Calculated properties

| Formula | Symmetry | Case | experiment | Functional | Remark | Result |
|---|---|---|---|---|---|---|
| Ir4Cd | R-3m, No. 166 | - | - | r²SCAN | - | volume 15.1 Å^3/atom |
| Ba2F2ClI | P4mm, No. 99 | +0.5% uniaxial strain along [110] | - | GGA-PBEsol | - | volume 26.2 Å^3/atom |
| yttrium orthoaluminate (YAlO3) | R-3c, No. 167 | - | YAlO3 (perovskite, Pnma): formation enthalpy = -1813.4 kJ/mol, or -3.7589 eV/atom (298 K) | GGA-PBE | - | ΔEf -3.27 eV/atom |
| In2AlAs2Sb | P3m1, No. 156 | at 1 GPa | - | PET-MAD-S 1.6 (machine-learned potential) | without LO-TO splitting | ω_max(Γ) 327 cm-1 |
| B2 cesium bromide | - | - | a = 4.29 Å (CsCl type (B2), 298 K), density = 4.45 g/cm³ (CsCl structure, 293 K, X-ray) | r²SCAN | - | unit-cell parameter a 4.325 angstrom; mass per unit volume 4.367 g/cc; mean nearest-neighbour (NN) spacing 3.746 angstrom; shortest Cs nearest-neighbour distance 3.746 angstrom; longest Cs–neighbour distance in the first coordination sphere 3.746 angstrom |
| GST-225 (Ge2Sb2Te5) | Cm, No. 8 | -1% biaxial strain in the (001) plane | unstrained Ge2Sb2Te5 (trigonal, P-3m1): density = 6.441 g/cm³ (X-ray density) | GGA-PBEsol | - | unit-cell parameter a 13.22 angstrom; lattice parameter b 5.950 angstrom; unit-cell edge length c 9.383 angstrom; mass per unit volume 6.433 g/cc; mean nearest-neighbour (NN) spacing 2.847 angstrom; shortest Ge nearest-neighbour distance 2.744 angstrom |
| HfTiGe2 | Pmma, No. 51 | -1.5% biaxial strain in the (001) plane | - | GGA-PBE | - | unit-cell parameter a 7.502 angstrom; lattice parameter b 3.776 angstrom; unit-cell edge length c 4.904 angstrom; mass per unit volume 8.883 g/cc; mean nearest-neighbour (NN) spacing 2.662 angstrom; shortest Hf nearest-neighbour distance 2.662 angstrom |
| ZrReSe3Te | P3m1, No. 156 | at 6 GPa | - | LDA | - | calculated energy band gap 0.00 eV |
| IrCuAl | F-43m, No. 216 | - | - | PET-OMat-S (machine-learned potential) | - | longitudinal wave velocity of the polycrystalline aggregate 4.003 km s⁻¹; transverse wave speed cT in a polycrystalline solid 0.556 km s⁻¹; Debye temperature from elastic constants 76.32 K |
| TiRuO3 | R3c, No. 161 | - | - | GGA-PBE | - | calculated minimum direct energy gap 0.411 eV |
| ZnMnTe2 | Pmmm, No. 47 | +2.25% biaxial strain in the (010) plane | - | optB88-vdW | - | net magnetization 0.00 μB per atom |
| antifluorite lithium telluride | Fm-3m, No. 225 | - | volume = 22.93 Å³/atom (diffraction) | vdW-DF-C09 | - | volume 23.1 Å^3/atom |